According to DFT-r2SCAN, cesium uranium ruthenium oxide (Cs2U3RuO12) [R-3m, no. 166] has a volume per atom of 18.0 Å³/atom. At the DFT-r2SCAN level, the Sr-Ag-Zn compound Sr3Ag8Zn3 [C2/m, no. 12] shows a volume per atom of 21.8 Å³/atom. At the r²SCAN+rVV10 level, PuP2O6F2 [C2/m, no. 12] shows a volume per atom of 14.0 Å³/atom. At the DFT-r2SCAN level, BaRh2Sn2 [I4/mmm] shows a volume per atom of 24.3 Å³/atom. According to r²SCAN+rVV10, Y6SnTe3S2 [C2/m] has a volume per atom of 26.4 Å³/atom. According to r²SCAN+U+rVV10, cesium silver chromium chloride (CsAg2CrCl8) [P-1, no. 2] has a volume per atom of 26.7 Å³/atom. At the DFT-r2SCAN level, calcium lanthanum scandium sulfide (Ca2LaScS4) [P2/m, no. 10] shows a volume per atom of 22.3 Å³/atom. At the DFT-r2SCAN level, barium thorium zirconium oxide (Ba3ThZr2O9) [P-3m1, no. 164] shows a volume per atom of 16.2 Å³/atom. At the DFT-r2SCAN level, LiHg2IO6 [R-3, no. 148] shows a volume per atom of 12.1 Å³/atom. At the DFT-r2SCAN level, the Ba-Sr-Ca compound Ba3Sr7Ca2 [Cmmm, no. 65] shows a volume per atom of 57.7 Å³/atom. According to DFT-r2SCAN, cesium sodium mercury fluoride (Cs3Na2HgF9) [P-3m1, no. 164] has a volume per atom of 18.2 Å³/atom. According to r²SCAN+U, weberite Na2CuInF7 has a volume per atom of 12.8 Å³/atom. According to DFT-r2SCAN, UNH [R-3m, no. 166] has a volume per atom of 13.1 Å³/atom. At the DFT-r2SCAN level, the Mg-In-Ga-Sn compound MgIn2GaSn2 [Ibam, no. 72] shows a volume per atom of 25.3 Å³/atom. At the DFT-r2SCAN level, the Ba-Sr-Mg compound BaSrMg4 [F-43m, no. 216] shows a volume per atom of 32.8 Å³/atom. According to DFT-r2SCAN, the Ca-Mg-Ag compound Ca3Mg9Ag2 [Immm, no. 71] has a volume per atom of 25.2 Å³/atom. At the DFT-r2SCAN level, the Ca-Pd-Sn compound CaPd2Sn3 [C2/m, no. 12] shows a volume per atom of 22.7 Å³/atom. At the r²SCAN+rVV10 level, palladium tin telluride (PdSnTe3) [C2/m, no. 12] shows a volume per atom of 32.6 Å³/atom. According to DFT-r2SCAN, BaZnSbF7 [P21/c, no. 14] has a volume per atom of 14.7 Å³/atom. According to DFT-r2SCAN, Sc3Ni2IrAl3 [P-62m] has a volume per atom of 16.4 Å³/atom. According to DFT-r2SCAN, the Ta-Zn compound TaZn [P4/mmm, no. 123] has a volume per atom of 16.0 Å³/atom. According to DFT-r2SCAN, the Sc-Mn-Bi compound Sc6Mn2Bi [Immm, no. 71] has a volume per atom of 22.3 Å³/atom. At the DFT-r2SCAN level, the Ta-Rh-Zn compound TaRh2Zn [I4/mmm, no. 139] shows a volume per atom of 14.6 Å³/atom. According to r²SCAN+rVV10, Ba5Bi2OSe [P4/mmm, no. 123] has a volume per atom of 37.5 Å³/atom. According to r²SCAN+rVV10, Rb2Ce2S5 [Cmce] has a volume per atom of 26.3 Å³/atom. At the DFT-r2SCAN level, Y12Co6Ga [Im-3] shows a volume per atom of 23.9 Å³/atom. Measurements on ErBO3 (C2/c) find a volume of 10.79 Å³/atom (293 K, diffraction). At the DFT-r2SCAN level, ErBO3 [C2/c] shows a volume per atom of 10.6 Å³/atom. According to r²SCAN+rVV10, cesium nickel neptunium selenide (CsNiNpSe3) [P21/m, no. 11] has a volume per atom of 30.5 Å³/atom. According to DFT-r2SCAN, the Ca-Mg-Ga compound CaMgGa3 [I-4m2, no. 119] has a volume per atom of 20.6 Å³/atom. At the r²SCAN+rVV10 level, cesium silver uranium telluride (Cs2Ag2UTe4) [C2/m, no. 12] shows a volume per atom of 35.1 Å³/atom. According to r²SCAN+rVV10, barium lanthanum telluride (BaLaTe2) [P63/mmc, no. 194] has a volume per atom of 37.7 Å³/atom. At the r²SCAN+rVV10 level, Cs2Ge3I8 [C2/m] shows a volume per atom of 44.9 Å³/atom.